Computed values

Compound, Symmetry, System, Theory, Remark, Result, measured
In2BP3O12, P6_3/m, -, r2SCAN0, -, ΔEf -2.38 eV atom⁻¹, -
CsOH, Cmc2_1, -, DFT-r2SCAN, -, calculated band gap Eg 4.53 eV, -
In3CuK2Se6, C2/c, -, DFT-r2SCAN, -, a 11.554 Å; b-axis length 11.565 Å; c lattice constant 21.407 Å; unit-cell angle β 97.84 deg, -
Mg10Si3O18H4, Pnn2, -, BLYP, -, bulk elastic modulus 131 GPa, "Mg10Si3O18H4 (superhydrous phase B, Pnnm): bulk modulus 142.6 GPa (300 K, pressure derivative 5.8, quartz pressure standard, diamond anvil cell compression)"
K2Au2SnS4, P-1, -, r2SCAN+D3, -, atomic volume 26.4 A^3/atom, volume 26.85 Å³/atom (diffraction)
alpha-FeP4, P21/c, -, rVV10, -, a 4.672 Å; b-axis length 13.847 Å; c lattice constant 7.099 Å; unit-cell angle β 101.54 deg, -
CdBi2S4, C2/m, -, MS2, -, ΔEf -0.45 eV atom⁻¹, -
AgBiP2Se6, R-3, -, DFT-r2SCAN, -, a 6.709 Å; c lattice constant 41.802 Å, "a = 6.644, c = 39.636 Å (powder X-ray diffraction)"
ZrCuRbS3, Cmcm, -, vdW-DF-cx, -, a 3.726 Å; b-axis length 14.502 Å; c lattice constant 9.720 Å, "a = 3.76 Å (single crystal, 293 K, single-crystal X-ray diffraction, on the paper's own axes)"
LaPO4, P21/c, -, HSE06+D3, -, ε_inf 3.20, -
Tb4GaSbS9, Aea2, -, HSE06+D3, -, atomic volume 20.9 A^3/atom, "volume 21.94 Å³/atom (293 K, diffraction)"
delta-Er2S3, -, -, DFT-HSE06, 4f levels left out, calculated band gap Eg 2.31 eV, "band gap 2.58 eV (monoclinic, single crystal)"
orthorhombic BaCO3, Pnma, -, RPBE, -, a 6.796 Å; b-axis length 5.417 Å; c lattice constant 9.042 Å, "a = 6.434, b = 5.315, c = 8.904 Å (diffraction, on the paper's own axes)"
CsCl-type CsI, Pm-3m, -, PBE0, without LO-TO splitting, highest Γ-point phonon frequency 49 1/cm, highest zone-centre phonon 63.7 cm⁻¹ (give or take 1.7)
UAl3, Pm-3m, -, vdW-DF3-opt2, in its own antiferromagnetic order, net spin moment 0.00 μB/atom, -
ZrO2, P4_2/nmc, geometry optimized with r2SCAN, "r2SCAN with independent particles and HSE06's gap, at 589 nm", -, refractive index n 2.20; birefringence δ 0.111, "ZrO2 (baddeleyite, P21/c): size of the birefringence 0.07 (single crystal, at 589 nm); ZrO2 (tetragonal, P42/nmc): refractive index 2.05 (film, visible region, approximate)"